First-principles data

Q: What does DFT-PBE give for LiPbP [P42/mmc] (remark: without LO-TO splitting)?
A: The ω_max(Γ) is 587 cm-1.

Q: What does SevenNet-l3i5 (machine-learned potential) give for Na3CaBiSe4 [P-43m] (remark: without LO-TO splitting)?
A: The ω_max(Γ) is 231 cm-1.

Task: estimate the MACE-MPA-0 (machine-learned potential) result for Ni₃IrSi₈ [#123] (remark: without LO-TO splitting).
Answer: ω_max(Γ) 338 cm-1

Q: What does DFT (LDA) give for Sn₂CGe [#115] (1.5 GPa) (remark: without LO-TO splitting)?
A: The ω_max(Γ) is 501 cm-1.

Q: What does MACE-MPA-0 (machine-learned potential) give for Ba₂ZnAsBi [#46] (remark: without LO-TO splitting)?
A: The ω_max(Γ) is 156 cm-1.

Task: estimate the DFT (r2SCAN) result for TiN [Fm-3m] (on the lattice of TiC) (remark: without LO-TO splitting).
Answer: ω_max(Γ) 452 cm-1

Task: estimate the PET-MAD-S 1.6 (machine-learned potential) result for Zn₂ScTe₃F [#187] (remark: without LO-TO splitting).
Answer: ω_max(Γ) 282 cm-1

Task: estimate the DFT-PBEsol result for ordered Mg₀.₅Cd₀.₅S₀.₅Se₀.₅ [#25] (remark: without LO-TO splitting).
Answer: ω_max(Γ) 332 cm-1

Task: estimate the DFT-PBE result for LiYOTe [#156] (remark: without LO-TO splitting).
Answer: ω_max(Γ) 483 cm-1

Q: What does DFT-PBEsol give for ordered Hf₀.₅Ti₀.₅O₂ [#26] (under biaxial strain of +1.5% in the (100) plane) (remark: without LO-TO splitting)?
A: The ω_max(Γ) is 948 cm-1.

Q: What does MACE-MPA-0 (machine-learned potential) give for Sr₃SiS [#156] (remark: without LO-TO splitting)?
A: The ω_max(Γ) is 225 cm-1.

Task: estimate the revPBE+D3(BJ) result for wurtzite InSb (under biaxial strain of +0.5% in the (112̄0) plane) (remark: without LO-TO splitting).
Answer: ω_max(Γ) 181 cm-1
In experiments on unstrained InSb (zincblende, F-43m), the highest zone-centre phonon is 179.6 cm⁻¹ (300 K, polarized micro-Raman).